formula & symmetry & system & functional & remark & volume [Å³ per atom] & measured \\
\hline
Ga$_2$Co$_4$Y$_2$La & C2/m & - & PBEsol & - & 17.5 & - \\
C$_6$H$_6$INO & P2$_1$ & - & rVV10 & - & 11.3 & - \\
Pt$_3$TeS$_3$Se$_2$ & P3m1 & - & r2SCAN+D3(BJ) & - & 20.0 & - \\
PbGe3Te4 & Pm & - & r²SCAN & - & 30.7 & - \\
Ru$_3$Ni$_2$ & Immm & - & HSE06 & - & 12.3 & - \\
NbVAu8Ag2 & P4/mmm & - & PBEsol & - & 16.5 & - \\
FeLa$_2$LiO$_6$ & R$\bar{3}$ & -1.5% axial strain in the [0001] direction & PBEsol & not the ground state & 10.9 & - \\
Nb$_2$Ag$_2$SeS$_5$ & Cm & under 3 GPa & PBEsol & - & 18.0 & - \\
Al$_3$Au$_4$La & P4/mmm & - & HSE06 & - & 20.0 & - \\
GeSiC$_3$ & Imm2 & under 7.5 GPa & r²SCAN & - & 9.6 & - \\
TiAl2 & Cmmm & - & r²SCAN & - & 15.7 & volume = 16.09 Å³/atom (diffraction) \\
Ta2Ru4CoNi & P4/mmm & - & CHGNet 0.3.0 (machine-learned potential) & doubtful: it relaxed to a cell whose proportions differ from the given one's by over 8% & 14.2 & - \\
Pb$_2$Ca & R$\bar{3}$m & - & PBEsol & - & 33.0 & - \\
TiLaNO$_2$ & Pmma & - & LAK & - & 12.7 & - \\
CuLaGe & P$\bar{6}$m2 & - & PBEsol & - & 21.3 & - \\
CoRu$_4$WMo$_2$ & C2/m & - & PBEsol & - & 13.7 & - \\